First-principles data

Formula	Space group	Case	measured	Method	Result
SrCaSn2O6	P4/mmm, no. 123	-	-	DFT (PBE)	average electron effective mass 0.19 mₑ
TiNbN2	C2/m, no. 12	-1% biaxial strain in the (001) plane	-	DFT (PBEsol)	density of states within about 0.4 eV of the Fermi energy 0.423 states/eV per atom; energy relative to the unstrained structure 3.546 meV per atom; mean in-plane stress σ∥ (positive = tensile) -5.480 GPa
Ba2AgSb	Fm-3m, no. 225	-1.5% biaxial strain in the (001) plane	-	optB88-vdW	energy relative to the unstrained structure 3.650 meV per atom; mean in-plane stress σ∥ (positive = tensile) -1.071 GPa
HfZrCN	P2/m, no. 10	-1% uniaxial strain along [001]	-	optB86b-vdW	cell volume per atom 12.2 Å^3/atom
In2AlSb3	P3m1, no. 156	-	-	DFT-LDA	cell volume per atom 31.5 Å^3/atom
GeBiSbSe4	I-4m2	-	-	DFT-LDA	cell volume per atom 25.5 Å^3/atom
WMoN2	Pmm2, no. 25	+0.75% uniaxial strain along [100]	-	r2SCAN meta-GGA	density of states within about 0.2 eV of the Fermi energy 0.513 states/eV per atom; average Fermi velocity 5.551 10⁵ m/s; energy relative to the unstrained structure 0.897 meV per atom; axial stress under uniaxial loading (tensile positive) 3.955 GPa
thenardite (sodium sulphate)	-	-	-	RPBE	average electron effective mass 0.54 mₑ
Cs3LuH3Br3	R3m, no. 160	at 1 GPa	-	DFT (PBE)	hole eff. mass (directional harmonic avg.) 1.701 mₑ
Sr2ZrLaO6	Fm-3m, no. 225	-	-	MACE-MPA-0 (machine-learned potential)	formation energy -2.95 eV/atom
IrFe7O12	C2/m, no. 12	-	-	r2SCAN meta-GGA	maximum spin magnetic moment on a single atom 4.080 μ_B
scandia (Sc2O3)	R3m, no. 160	-1.2% uniaxial strain along [11-20]	unstrained Sc2O3 (Ia-3): volume 11.96 Å³/atom (diffraction)	rigid-ion Morse (force field)	cell volume per atom 12.6 Å^3/atom